DFT results

DFT-LDA gives a (001)-oriented surface of monoclinic PdNi in C2/m, #12 (8.6 Å film) (remark: doubtful: it includes the strain energy of another functional's geometry) a surface energy of 2.4 J/m2.

MACE-MPA-0 (machine-learned potential) gives neutral antisite Cu on the Cd sublattice in cubic CdCuSb in F-43m, #216 (24-atom cell, from the pure elements) a defect formation energy of 0.5 eV.

DFT-LDA gives a Bi substitutional on Hf (site 2 of 2) in orthorhombic Hf<sub>3</sub>ZrN<sub>4</sub> in Imm2, #44 (16.7% Bi) a density of states within about 0.4 eV of the Fermi level of 0.273 states/eV per atom.

r2SCAN+D3(BJ) gives InGaSe2 in P-3m1 a calculated band gap of 0.8 eV.

CHGNet 0.3.0 (machine-learned potential) predicts that Li4MnFe3As4O16 in Pm (remark: not the ground state) has a transverse speed of sound in a polycrystal of 2.338 km/s and an elastic Debye temperature of 343.2 K.

optB88-vdW gives tetragonal Sn<sub>2</sub>GeSi<sub>5</sub> in P-42m, #111 a calculated gap between filled and empty levels of 0.179 eV.

DFT (PBE) predicts that neutral antisite W on the Al sublattice (site 4 of 5) in trigonal WMoAl<sub>10</sub> in P312, #149 (36-atom cell, from the pure elements) has a defect formation energy of 0.9 eV.

r2SCAN0+D4 gives a (0001)-oriented surface of low quartz (silicon(IV) oxide) (16.3 Å film) a calculated smallest direct gap of 6.755 eV. As measured, bulk SiO2 (P42/mnm) has an optical gap of 8.75 eV (single crystal, 290 K, optical absorption threshold).

DFT (PBEsol) predicts that a (11-20)-oriented surface of rhombohedral BaSrNF in R3m, #160 (3.8 Å film) has an electron affinity of 1.5 eV.

DFT-LDA predicts that an isolated sheet of boron nitride (BN) has an electron affinity of 1.5 eV.

DFT (PBE) predicts that monoclinic CdHgZnS<sub>3</sub> in Cm, #8 has a mean electron mass of 0.08 m_e.

revPBE predicts that tetragonal TaNbC<sub>2</sub> in P4/mmm, #123 has a bulk modulus of 307 GPa.

rVV10 predicts that P substituting for O (site 4 of 12) in WMo3O12 in Pm (8.33% P) has a lattice constant a of 3.882 Å, a lattice constant b of 3.692 Å, a lattice constant c of 15.83 Å, a mean distance from the doped site to its nearest neighbour of 2.277 Å and a change in volume per atom of 10.02 %.

DFT (PBE) predicts that the (11-20) surface of AuCuSn2 in P-3m1 (6.5 Å film) has a surface energy of 0.7 J/m2.

MS2 gives a (001)-oriented surface of epsilon-iron monosilicide (11.2 Å film) (remark: doubtful: the average over energy may be far from the value at the Fermi level itself, and can even change the other way) a density of states within about 0.2 eV of the Fermi level of 0.654 states/eV per atom.

MACE-MPA-0 (machine-learned potential) predicts that rhombohedral Ti<sub>2</sub>AlGaO<sub>6</sub> in R3, #146 has a bulk modulus of 180 GPa.

DFT (PBE) gives neutral antisite Ni on the Cu sublattice in trigonal Ni<sub>2</sub>Cu in P-3m1, #164 (27-atom cell) a density of states within about 0.4 eV of the Fermi level of 1.261 states/eV per atom, a spin polarisation near the Fermi level of -59.28 %, a net spin moment of the cell of 10.17 μB and a largest spin moment on one atom of 0.600 μB.

DFT (PBEsol) gives Al substituting for As (next to 3 Nb and 2 Ta) in TaNb2MoAs8 in Cm (12.5% Al) a density of states within about 0.4 eV of the Fermi level of 0.379 states/eV per atom.

PET-OMAD-S (machine-learned potential) predicts that monoclinic CSi<sub>5</sub> in C2/m, #12 has a volume of 17 Å³/atom.

DFT (PBEsol) gives a P substitutional on Te in rhombohedral SnGeSTe in R3m, #160 (1 in 7) a substitution energy of 0.7 eV.

rev-vdW-DF2 predicts that an isolated sheet of 2H-tungsten(IV) telluride (2 layers) has an electron affinity of 3.8 eV.

LAK gives a sheet of Si3H in P-3m1 (1 layer) an ionization energy of 4.9 eV.

DFT (PBEsol) gives a neutral Cl vacancy (site 1 of 2) in mixed-valence perovskite CsAuCl<sub>3</sub> (30-atom cell, from the pure elements) a defect formation energy of 1.9 eV.

DFT (PBEsol) predicts that a (100)-oriented surface of orthorhombic Al<sub>5</sub>P<sub>3</sub>As<sub>2</sub> in Imm2, #44 (5.9 Å film) has an electron affinity of 5.2 eV.